Crystal & Space group & Case & Method & Remark & Result & experimental value \\
\hline
Pd8Np & I4/mmm & (1 1 0) facet & r2SCAN meta-GGA & - & surface energy 1.6 J/m² & - \\
Mg2Sc & Cmcm & - & r2SCAN meta-GGA & - & bulk modulus 46 GPa & - \\
AlCu2Ca & P6_3/mmc & - & r2SCAN meta-GGA & - & volume 19 Å³ per atom & - \\
Ca3MgSi2O8 & P21/c & (10-2) surface & r2SCAN meta-GGA & - & surface energy 1.2 J/m² & - \\
C15 Laves phase Ir2Ce & - & - & DFT (PBEsol) & - & bulk modulus 218 GPa & - \\
GaPtY & Pnma & (2 1 0) facet & r2SCAN meta-GGA & - & work function 3.6 eV & - \\
L12 Ag3Mg & Pm-3m & - & r2SCAN meta-GGA & - & density 8.27 g/cm³; energy above competing phases 5 meV/atom; cohesive energy 2.70 eV/atom; states at Fermi level 0.28 per eV per atom & - \\
NbCa2O4 & Pbam & - & r2SCAN+rVV10 & - & bulk modulus 137 GPa & - \\
TlGaTe2 (thallium gallium telluride) & I4/mcm & - & r2SCANh & - & calculated band gap 1.3 eV & band gap = 0.84 eV (thermal gap from electrical transport) \\
Ga2Ru3La5 & I2_13 & (3 2 1) facet & r2SCAN meta-GGA & - & surface energy 1.0 J/m² & - \\
ZrLa2O5 & C2/c & - & HSE06 hybrid DFT & - & calculated least direct gap 4.88 eV; density 6.12 g/cm³ & - \\
TaHf2Si2 & P4/mbm & - & RPBE & - & adsorption energy of N by RPBE -2.24 eV & - \\
In5As3S3 & Cm & - & r2SCAN meta-GGA & - & electronic permittivity by r2SCAN 8.11 & - \\
IrZr26P27 & Fm-3m & - & r2SCAN meta-GGA & - & density 5.68 g/cm³; energy above competing phases 91 meV/atom; cohesive energy 6.00 eV/atom; states at Fermi level 0.49 per eV per atom & - \\
GdAg2Au & Pmmn & - & r2SCAN meta-GGA & - & volume 20 Å³ per atom & - \\
MgCu2SiTeSe3 & Cm & - & the study of doping limits (r2SCAN+rVV10, against HSE06's band edges) & - & n-type doping limit below the conduction-band bottom 1.33 eV; p-type doping limit above the valence-band top -0.19 eV & - \\
Ba8Bi15TaO48 & P312 & - & HSE06 hybrid DFT & - & calculated band gap with spin-orbit coupling 2.81 eV & - \\
Ca3Pd2O7 & Cmc21 & - & r2SCAN meta-GGA & - & volume 12 Å³ per atom & - \\
Zn3SeS2 & Cc & - & HSE06 hybrid DFT & - & calculated band gap 3.0 eV & - \\
BiNi6Y12 & Im-3 & - & r2SCAN meta-GGA & the magnetic order is undecided & net moment 0.1 μB per atom & - \\
ordered Ge0.125Si0.875O2 & P3_121 & Ag_i center & r2SCAN, against HSE06's band edges & - & defect's donor level, below the conduction-band bottom 2.21 eV; defect's acceptor level, above the valence-band top 5.09 eV; defect's deepest level, from the nearer band edge 2.21 eV & - \\
anticotunnite magnesium silicide & - & (1 0 0) facet & r2SCAN meta-GGA & - & adsorption energy of whole NH3 in r2SCAN -0.93 eV & - \\
ordered In0.25Al0.75Sb & P-43m & Zn_In center & the study of a defect (r2SCAN+rVV10, against HSE06's band edges) & - & defect's formation energy in mid-gap, under the growth that favours it -0.15 eV & - \\
Zr2N & P4_2/mnm & (1 0 1) facet & DFT (PBEsol) & - & surface energy 2.4 J/m² & - \\